Calculated properties

With r2SCAN, we obtain for La4PtSe3 (Cmmm) a longest Se–X distance (X = first-shell neighbor) of 3.154 Å. With HSE06, we obtain for Sr2SiGeH12 (R-3m) (+2.4% biaxial strain in the (0001) plane) a lattice parameter along the a axis of 6.841 Å, a unit cell dimension c of 12.46 Å, a mass per unit volume of 2.842 g/cc, a mean nearest-neighbour (NN) spacing of 1.746 Å, a distance from silicon to the closest atom in its first coordination shell of 1.599 Å and a longest Si–X distance (X = first-shell neighbor) of 1.599 Å. With r2SCAN+SOC, we obtain for TcPt$_{3}$O$_{6}$ (Cmmm) a V/N of 11.3 A^3/atom. With PBEsol, we obtain for Ti$_{2}$RuNi$_{2}$Pt$_{5}$ (P4/mmm) a polycrystalline transverse sound velocity of 2.699 km/s and a Debye temperature from elastic constants of 373.6 K. Calculations on Sr$_{2}$GaP$_{2}$O$_{8}$F$_{2}$ (P2$_{1}$/c) (-0.75% biaxial strain in the (001) plane) with r2SCAN yield a lattice parameter along the a axis of 8.088 Å, a lattice parameter b of 7.241 Å, a unit cell dimension c of 13.56 Å, a mass per unit volume of 4.124 g/cc, a mean nearest-neighbour (NN) spacing of 1.725 Å and a distance from gallium to the closest atom in its first coordination shell of 1.877 Å. Calculations on Ge$_{2}$Sn$_{3}$C$_{3}$ (Pm) (+0.75% uniaxial strain along [100]) with r2SCAN yield a calculated energy band gap of 0.00 eV. With rev-vdW-DF2, we obtain for HfNbSnS6 (P-31c) a density of electronic states g(E) within roughly 0.4 eV on either side of the Fermi level of 0.251 states/eV per atom and a relative energy E$_{rel}$ (reference: P312 ordering) of 1.344 meV/atom. Calculations on SnHf$_{2}$S$_{5}$Te (P3m1) with HSE06+D3(BJ) (remark: doubtful: it includes the strain energy of another functional's geometry) yield a ΔH$_{f}$ of -1.03 eV per atom. Calculations on Ca$_{3}$SiO (Imma) (+2% uniaxial strain along [100]) with LDA yield a V/N of 19.8 A^3/atom. Measurements on unstrained Ca3SiO (Pnma) find a volume of 20.98 Å³/atom (diffraction). Calculations on LaCoIr (Imma) with HSE06 yield a V/N of 17.2 A^3/atom. Calculations on CoPd$_{5}$ (P-6m2) with LDA yield a density of electronic states g(E) within roughly 0.2 eV on either side of the Fermi level of 1.502 states/eV per atom, a spin polarization around the Fermi energy of -31.55 %, a largest local magnetic moment (spin contribution) of 1.998 Bohr magnetons and an atomic orbital magnetic moment (most magnetic element) of 0.130 Bohr magnetons. With LDA (VWN), we obtain for URuGa$_{5}$ (P4/mmm) (remark: not the ground state) a magnetic moment per atom of 0.19 μ_B/atom. With PBEsol, we obtain for CoNi$_{3}$PtGe (P3m1) a V/N of 11.7 A^3/atom. With TPSSh, we obtain for ordered Mg$_{1.5}$Zn$_{0.5}$PbS$_{2}$Se (P1) a calculated energy band gap of 2.53 eV. Calculations on ScGa$_{2}$Sb$_{3}$As$_{6}$ (P3m1) with r2SCAN-L yield a density of electronic states g(E) within roughly 0.4 eV on either side of the Fermi level of 0.348 states/eV per atom. Calculations on cubic ReO$_{3}$ (Pm-3m) with r2SCAN yield a V/N of 13.3 A^3/atom. Experiment gives it a volume of 13.02 Å³/atom (diffraction). Calculations on CaRuNi$_{3}$O$_{8}$ (R-3m) with PBEsol yield a magnetic moment per atom of 0.12 μ_B/atom. Calculations on ScMnCl$_{5}$ (C2/c) (spins parallel) with PBEsol+U yield a magnetic moment per atom of 0.71 μ_B/atom. Calculations on NiAs-type CrS (on the lattice of NbS) with PBEsol+DMFT yield a largest screened d-shell local moment in the paramagnetic phase of 3.680 Bohr magnetons and a largest instantaneous d-shell magnetic moment of 3.862 Bohr magnetons. With PBEsol, we obtain for wurtzite HgS (P6$_{3}$mc) a V/N of 25.6 A^3/atom. Experimentally, HgS (F-43m) has a volume of 25.05 Å³/atom (diffraction). Calculations on CoSb2-type IrN$_{2}$ with HSE06 (remark: doubtful: the differences between the cells may be largely numerical noise or rounding) yield an electron effective mass m* of 1.43 m0. With rVV10, we obtain for Fe$_{6}$Co (R-3m) (at 1.5 GPa) a V/N of 11.5 A^3/atom. Calculations on Pt$_{3}$Ir$_{2}$Co$_{5}$ (P3m1) with TM yield a calculated energy band gap of 0.00 eV. Calculations on C$_{17}$H$_{15}$PO$_{4}$ (P1) with r2SCAN+D3(BJ)-ATM (remark: doubtful: the cell isn't fully relaxed) yield a ΔH$_{f}$ of -0.27 eV per atom. Calculations on La$_{8}$Sb$_{3}$As$_{2}$S$_{3}$ (C2/m) (+0.5% uniaxial strain along [001]) with r2SCAN yield a longest La–X distance (X = first-shell neighbor) of 3.196 Å and a ⟨ε$_{⊥}$⟩ of -0.141 %. With HSE06, we obtain for B2 IrAl (+0.75% biaxial strain in the (111) plane) (remark: doubtful) a density of electronic states g(E) within roughly 0.2 eV on either side of the Fermi level of 0.153 states/eV per atom and a mean Fermi speed of 6.341 10⁵ m/s. With r2SCAN, we obtain for Ti$_{3}$Co$_{2}$Si$_{3}$ (Cmcm) (-2.4% uniaxial strain along [010]) a density of electronic states g(E) within roughly 0.4 eV on either side of the Fermi level of 0.748 states/eV per atom, an energy relative to the unstrained structure of 5.756 meV/atom and a σ$_{uniaxial}$ (tensile > 0) of -5.368 GPa. Calculations on YHfIr2 (P4/mmm) with PBEsol yield a ΔH$_{f}$ of -0.83 eV per atom. Calculations on Pb7SSe5Te (R3m) with PET-OMAD-S (machine-learned potential) yield a K$_{0}$ of 48 GPa. Calculations on ordered Sn$_{0.5}$Si$_{0.5}$O$_{2}$ (P312) (-3% biaxial strain in the (0001) plane) with CHGNet 0.3.0 (machine-learned potential) yield an energy relative to the unstrained structure of 7.348 meV/atom and a half-trace of the in-plane stress tensor (compression negative) of -1.695 GPa. With MVS, we obtain for V$_{2}$S$_{5}$ (Pmmn) a median ħω of optical transitions of 2.883 eV. Calculations on CaTiS3 (Pm-3m) with WC yield a V/N of 20.6 A^3/atom.